First-principles data

tetragonal Mo5PtAl2 [P-4m2], on the lattice of Mo5CuAl2 / DFT (PBEsol) / calculated band-gap energy 0.00 eV
orthorhombic BaLu2O4 [Cmcm] / MACE-MPA-0 (machine-learned potential) (remark: without LO-TO splitting) / highest phonon wavenumber at q = 0 (without LO–TO splitting) 580 cm-1
monoclinic ordered ZnGeP1.5As0.5 [C2] / r2SCAN meta-GGA (remark: doubtful) / m_e* 0.23 m₀
Y2NBr3 [C2/m] / HSE06 hybrid DFT / reciprocal of the direction-averaged inverse hole effective mass 2.875 m₀
monoclinic ordered Cd0.75Zn0.25Se0.75Te0.25 [Cm] / MGGAC / m_e* 0.16 m₀
triclinic SrPtSe6 [P-1] / DFT (PBEsol) / v_t (polycrystal) 1.444 km s⁻¹ / Debye temperature from elastic constants 154.8 K
InAl2P3 [Immm], on the lattice of GaAl2P3 / DFT (PBEsol) (remark: without LO-TO splitting) / highest phonon wavenumber at q = 0 (without LO–TO splitting) 377 cm-1
trigonal Pd2Tl3 [P-3m1], -0.8% biaxial strain in the (10-10) plane / TM / mean density of states in a window of roughly ±0.2 eV centred on E_F 0.292 states/eV per atom / energy relative to the unstrained structure 1.163 meV/atom / average in-plane stress (tensile positive) -1.032 GPa
Ti2RuNiAl2 [P-6m2] / DFT (PBEsol) / formation energy -0.51 eV/atom
tetragonal CuAlSnSe4 [I-4] / HSE06 hybrid DFT / frequency of the lowest Γ-point optical mode (negative values denote imaginary frequencies) 64.81 cm-1
rhombohedral Na2AgTlBr6 [R3] / PET-OMat-S (machine-learned potential) / formation energy -1.02 eV/atom
CsZnTlF4 [I4mm], +3% uniaxial strain along [001], other dimensions held / r²SCAN+SOC / calculated lowest direct bandgap 4.575 eV
trigonal As2Se3 [P-3m1] / HSE06+D3 / calculated lowest direct bandgap 1.038 eV [experiment: As2Se3 (phase not stated): smallest direct gap 2.0 eV (single crystal, 300 K, optical absorption)]
scheelite SrWO4 / r2SCAN meta-GGA / static dielectric constant 8.7 [experiment: static permittivity 8.6 (powder, microwave permittivity measurement)]
Hf3TaC2N2 [Cmmm] / DFT (PBEsol) (remark: without LO-TO splitting) / highest phonon wavenumber at q = 0 (without LO–TO splitting) 687 cm-1
Sr2Au [Fm-3m], on the lattice of Ba2Au / DFT (PBEsol) / mean density of states in a window of roughly ±0.2 eV centred on E_F 1.015 states/eV per atom / mean Fermi velocity ⟨v_F⟩ 3.637 10⁵ m/s / ħω_p (directional average) 3.289 eV / direction-averaged ρλ 20.99 10⁻¹⁶ Ω m²
tetragonal LiTlS [P4/nmm] / vdW-DF2 / formation energy -1.02 eV/atom
orthorhombic SiS2 [C222_1] / HSE06 hybrid DFT / calculated band-gap energy 3.77 eV
hexagonal TiBiS2 [P-6m2] / PBEsol+DMFT / highest long-lived on-site d-electron moment in the paramagnetic (PM) phase 0.398 μ_B / largest equal-time local magnetic moment of any d shell 1.554 μ_B / quasi-particle mass in units of the bare band mass 1.374
hexagonal BaCdGa [P6_3/mmc] / r2SCAN meta-GGA / mean density of states in a window of roughly ±0.2 eV centred on E_F 0.932 states/eV per atom
CsRbLi2SnSe4 [P2] / r²SCAN+D3(BJ) / m_e* 0.38 m₀
Au3Cu5 [Cmmm], +2.4% biaxial strain in the (001) plane / HSE06 hybrid DFT (remark: without LO-TO splitting) / highest phonon wavenumber at q = 0 (without LO–TO splitting) 194 cm-1
trigonal Sr3NbSn2O9 [P-3m1], on the lattice of Ba3NbSn2O9 / DFT (PBEsol) / frequency of the lowest Γ-point optical mode (negative values denote imaginary frequencies) -145.2 cm-1
Ag5Sn [R32] / r2SCAN meta-GGA / frequency of the lowest Γ-point optical mode (negative values denote imaginary frequencies) 64.04 cm-1